DFT results

DD-r2SCANH run on Mg4B6O13 (space group I-43m) finished: bandgap difference (lowest direct − fundamental, DD-r2SCANH) = 0.22 eV
r2SCAN run on LiCaCuSiS4 (space group P21/c), (010) surface finished: surface energy γ = 0.30 J/m^2
r2SCAN+rVV10 run on 4H-InSb finished: volume = 34.6 Å³ per atom [experimental value: InSb (F-43m): volume 34.12 Å³/atom (diffraction)]
r2SCAN+rVV10 run on CaSn2Te3 (space group P-3m1, No. 164) finished: E_f = -0.79 eV atom⁻¹
r2SCAN run on ordered AgCdGaTe1.5Se1.5 (space group C2, No. 5) finished: volume = 29.0 Å³ per atom
HSE06 run on SrCrO2 (space group P4/mmm, No. 123) (remark: or more, without spin-orbit coupling) finished: mh* in the heaviest direction (HSE06) = 50 mₑ
r2SCAN run on ZnGe4Te5 (space group P3m1, No. 156), (01-12) slab finished: surface energy γ = 0.31 J/m^2
rev-vdW-DF2 run on Ge3As2P (space group C2/m, No. 12) finished: ρ = 4.83 g/cm³, decomposition energy (negative if stable) = 4 meV/atom
r2SCAN run on Ga2Ge2S7 (space group Cmc21, No. 36) finished: G = 20 GPa, Young's modulus (Y) = 49 GPa
DD-r2SCANH with spin-orbit coupling run on GeNbCl5F3 (space group P-1, No. 2) finished: bandgap difference (lowest direct − fundamental, DD-r2SCANH) = 0.06 eV
HSE06 run on Zr3Pd3Sb4 (space group I-43d, No. 220) finished: theoretical smallest direct gap = 1.12 eV, theoretical band gap with SOC = 0.75 eV
r2SCAN run on Sc3Ru3GeSi2 (space group P-62m, No. 189) finished: net magnetization = 0.00 μB per atom
r2SCAN run on La8TcNi (space group I-4m2, No. 119) finished: volume = 33.9 Å³ per atom
HSE06 run on Cs2Rb8Cr11Te16 (space group Cm, No. 8) finished: theoretical smallest direct gap = 1.67 eV
r2SCAN run on W2Si3O12 (space group P321), (0001) surface (remark: may be polar) finished: surface energy γ = 2.08 J/m^2
r2SCAN run on Be2GeO4 (space group R-3), (21-31) surface finished: surface energy γ = 1.33 J/m^2